Computed values

crystal, symmetry, system, theory, remark, result, lab value
monoclinic Sn8S3Se3Te2, Pm, on the lattice of Ge8S3Se3Te2, DFT (LDA), -, electronic density of states near the Fermi level (within about 0.4 eV) 0.113 states/eV per atom, -
monoclinic yttrium niobate, P2/c, +2% biaxial strain in the (010) plane, RPBE, -, strain energy per atom 8.275 meV atom⁻¹; half-trace of the in-plane stress tensor (compression negative) 4.914 GPa, -
trigonal NbSbBr, P3m1, -0.5% biaxial strain in the (0001) plane, WC, -, electronic density of states near the Fermi level (within about 0.2 eV) 0.626 states/eV per atom; avg. Fermi velocity vF 3.769 10⁵ m/s, -
trigonal ScInO3, P3m1, +1.2% biaxial strain in the (11-20) plane, DFT (r2SCAN), -, average electron effective mass 0.36 m0, -
orthorhombic PdAg2O2, Immm, at 8 GPa, DFT-PBE, -, first-shell Pd bond distance (max.) 2.046 Å; volume change -7.660 %, -
orthorhombic AlGaAsSb, I212121, -, DFT-PBEsol, doubtful, average electron effective mass 0.12 m0, -
monoclinic Zn2SO4, P2/c, -0.75% biaxial strain in the (001) plane, PBE+D3(BJ), -, average electron effective mass 0.40 m0, -
orthorhombic TiHfPb2O6, Pmm2, -, PW91, -, calculated Eg (direct) 2.361 eV, -
Li2NbBiO6, R3, +2.4% biaxial strain in the (0001) plane, DFT-PBEsol, -, strain energy per atom 6.968 meV atom⁻¹; half-trace of the in-plane stress tensor (compression negative) 4.208 GPa, -
trigonal Al3Ga2BN6, P3m1, -, DFT-PBE, -, average electron effective mass 0.31 m0, -
CuAu-ordered Ga0.5In0.5P, -, -, PET-OMat-S (machine-learned potential), -, mean atomic volume 23.6 Å3/atom, -
orthorhombic Au3InO2, Pmma, +2.25% uniaxial strain along [001], rev-vdW-DF2, -, electronic density of states near the Fermi level (within about 0.4 eV) 0.189 states/eV per atom, -
hexagonal ordered Ge1.5Si1.5N4, P-6, -, DFT (r2SCAN), -, formation energy per atom -0.71 eV per atom, -
monoclinic ordered NiCl1.5Br0.5, C2/m, +1% biaxial strain in the (001) plane, rev-vdW-DF2, doubtful, average electron effective mass 1.18 m0, -
orthorhombic ordered Ge0.25Si0.75O2, Immm, -, SevenNet-l3i5 (machine-learned potential), -, VRH shear modulus G 165.9 GPa; Hill Young's modulus EH 409.8 GPa, -
trigonal molybdenum sulfide selenide, P-3m1, +3.6% biaxial strain in the (0001) plane, GW (G0W0@LDA), "doubtful: the step to a band edge, which was taken from another method's bands, may not hold here", calculated energy band gap 0.89 eV, "MoSeS (P3m1): band gap = 1.96 eV (film, 1 layer, 13 K, scanning tunnelling spectroscopy)"
Mn2AlAs3, P-6m2, -, DFT-PBE, doubtful: it includes the strain energy of another functional's geometry, formation energy per atom -0.11 eV per atom, -
trigonal ordered In0.5Ga0.5Sb, P3m1, -, PW91, -, formation energy per atom -0.13 eV per atom, -
rocksalt strontium telluride, -, -, PET-OMat-S (machine-learned potential), without LO-TO splitting, top zone-centre optical mode 110 1/cm, -
CdZn7O8, Amm2, -, AM05, -, average electron effective mass 0.12 m0, -
monoclinic AlGa3P3As, Cm, +3% biaxial strain in the (010) plane, GFN1-xTB (tight binding), -, strain energy per atom 16.40 meV atom⁻¹; half-trace of the in-plane stress tensor (compression negative) 3.777 GPa, -
hexagonal NiSc6Te2, P-62m, "-2.4% uniaxial strain along [11-20], other dimensions held", LAK, -, calculated energy band gap 0.00 eV, "unstrained NiSc6Te2 (P-62m): band gap = 0 eV (a metal, no gap)"
2H-silicon carbide, -, +0.75% biaxial strain in the (0001) plane, PBE0, -, calculated energy band gap 4.00 eV, "unstrained SiC (2H, P63mc): band gap = 3.33 eV"
tetragonal SnNbBa2Se6, P4/mmm, -, DFT-PBE, doubtful, electronic density of states near the Fermi level (within about 0.2 eV) 0.283 states/eV per atom, -